rigid-ion Morse (force field) gives cubic perovskite magnesium titanate an atomic volume of 11 Å3/atom. In the lab, MgTiO3 (R-3) shows a volume of 10.25 Å³/atom (diffraction).
DFT (PBEsol) predicts that RuNi3 (space group Pmmn) has a D(E) averaged from about 0.2 eV below to about 0.2 eV above EF of 1.810 states/eV per atom.
DFT (PBE) gives Ni3AgCu2In2 (space group Pmm2) a formation energy from the elements of 0.0 eV atom⁻¹.
PET-OMAD-S (machine-learned potential) predicts that Ta3Ti2C3Si2 (space group R3m) has an atomic volume of 13 Å3/atom.
DFT (PBEsol) predicts that a two-dimensional crystal of SnSTe has a D(E) averaged from about 0.2 eV below to about 0.2 eV above EF of 0.188 states/eV per atom.
r2SCAN meta-GGA gives GeSi2O6 (space group C222) (ε_[001] = +0.5%, uniaxial) an atomic volume of 15 Å3/atom.
DFT (PBE) gives ScGaAl2O6 (space group R3) ((0001) biaxial strain, ε = +1.5%) an out-of-plane strain normal to (0001) of -0.967 %.
PBE+D3(BJ) gives TiMo3S8 (space group P-6m2) (-2% biaxial strain in the (0001) plane) a calculated band gap Eg of 0.0 eV.
PBE+D3(BJ) predicts that HfZrS4 (space group P-3m1) (at 2 GPa) (remark: without LO-TO splitting) has a maximum zone-center phonon frequency (no LO-TO splitting) of 355 1/cm.
r2SCAN meta-GGA gives CsCl-type MgLi a D(E) averaged from about 0.2 eV below to about 0.2 eV above EF of 0.390 states/eV per atom and an average band velocity magnitude at EF of 9.904 10⁵ m/s.
r2SCAN meta-GGA gives L12 titanium trialuminide (space group Pm-3m) an atomic volume of 15 Å3/atom.
DFT (PBEsol) gives magnesium germanium nitride (MgGeN2) (space group P21/c) ((010) biaxial strain, ε = -1%) a lattice constant a of 5.483 angstrom, a b of 6.590 angstrom, a length of lattice vector c of 5.486 angstrom, a calculated density of 4.189 g/cm³, an avg. NN distance rNN of 1.910 angstrom and a shortest N–X distance (X in the first shell) of 1.868 angstrom. As measured, unstrained MgGeN2 (Pna21) has a density of 4.41 g/cm³ (X-ray density, X-ray powder diffraction).
PET-OMat-S (machine-learned potential) predicts that CsYV2O6 (space group P4/mmm) has a lowest zone-center optical phonon frequency (negative if imaginary) of -232.8 1/cm.
rev-vdW-DF2 gives WMo7N8 (space group P-6m2) ((0001) biaxial strain, ε = +1.6%) a calculated band gap Eg of 0.0 eV.
DFT (PBE) predicts that Co3B (space group P-3m1) has an average band velocity magnitude at EF of 2.935 10⁵ m/s, a near-EF spin polarization of -50.72 %, a maximum atom-resolved spin moment of 1.674 μB, a direction-averaged Drude plasma frequency of 5.602 eV, an in-plane Drude plasma frequency of 5.720 eV and a c-axis Drude plasma frequency of 5.359 eV. Measurements on Co3B (Pnma) find an ordered moment of 1.116 μB (for Co, saturation magnetization).
PET-OMAD-S (machine-learned potential) gives columbite titanium dioxide ((001) biaxial strain, ε = -0.5%) an atomic volume of 10 Å3/atom. In experiments on unstrained TiO2 (P42/mnm), the volume is 10.39 Å³/atom (diffraction).
r2SCAN meta-GGA gives HfW2VSi4 (space group Pm) an atomic volume of 15 Å3/atom.
GW (G₀W₀@PBEsol) predicts that ScIn2GaN4 (space group P3m1) has a calculated lowest direct bandgap of 1.285 eV.
DFT-LDA gives Cd3HgSe4 (space group R3m) a calculated band gap Eg of 0.0 eV.
PET-OMat-S (machine-learned potential) predicts that SrPbNd4O8 (space group Amm2) (+3% biaxial (010) strain at constant perpendicular cell length) has an elastic strain energy of 19.09 meV/atom and a mean in-plane stress σ∥ (positive = tensile) of 5.415 GPa.
DFT (PBE) predicts that Zr2TiMoSi8 (space group P2) (remark: doubtful: it includes the strain energy of another functional's geometry) has a formation energy from the elements of -0.5 eV atom⁻¹.
DFT (PBE) gives Y2MgZrO6 (space group P21/c) an atomic volume of 12 Å3/atom.
DFT (PBEsol) gives Pt5CoSi2Ge (space group Pm) a D(E) averaged from about 0.2 eV below to about 0.2 eV above EF of 0.532 states/eV per atom, a near-EF spin polarization of -32.77 % and a maximum atom-resolved spin moment of 0.466 μB.
DFT (PBE) predicts that InAl3N2P2 (space group Pm) has a lowest zone-center optical phonon frequency (negative if imaginary) of 81.76 1/cm.
HSE06 hybrid DFT gives CuBiBr2I2 (space group P2/m) (at 1.5 GPa) a calculated lowest direct bandgap of 1.400 eV.
Stillinger-Weber (force field) gives a two-dimensional crystal of WMoS4 (εyy = +3%, other strain components zero, y in-plane and ⊥ shortest lattice vector) an elastic strain energy of 8.792 meV/atom and a σ2D (uniaxial, tensile positive) of 3.248 N/m.
rev-vdW-DF2 gives ScNi6AsP3 (space group P-6m2) (+2.4% uniaxial strain along [0001], other dimensions held) a D(E) averaged from about 0.4 eV below to about 0.4 eV above EF of 0.565 states/eV per atom, an elastic strain energy of 5.313 meV/atom and a uniaxial stress (+ tensile, − compressive) of 5.762 GPa.
PET-OMAD-S+D3(BJ) (machine-learned potential) predicts that In2SeS (space group R3m) (remark: without LO-TO splitting) has a maximum zone-center phonon frequency (no LO-TO splitting) of 275 1/cm.
DFT (PBEsol) gives La4CuAlO8 (space group C2/m) ((010) biaxial strain, ε = +1.2%) an elastic strain energy of 2.431 meV/atom and a mean in-plane stress σ∥ (positive = tensile) of 2.619 GPa.
r2SCANh gives hexagonal boron nitride ((0001) biaxial strain, ε = -1.2%) a calculated band gap Eg of 5.0 eV. In the lab, unstrained BN (hexagonal, P63/mmc) shows a band gap of 6.0 eV.
PBE0@PBE predicts that a two-dimensional crystal of Pb2SSe has a calculated band gap Eg of 2.3 eV.
DFT-LDA gives manganese orthosilicate (Mn2SiO4) (space group I-42m) (remark: not the ground state) a harmonic average of the effective mass of holes over crystal directions of 1.982 m₀ and a maximum atom-resolved spin moment of 4.383 μB. In experiments on Mn2SiO4 (tephroite, Pnma), the ordered moment is 4.33 μB (single crystal, for Mn, 20 K, M2 site, antiferromagnetic component, in applied magnetic field, polarized neutron diffraction).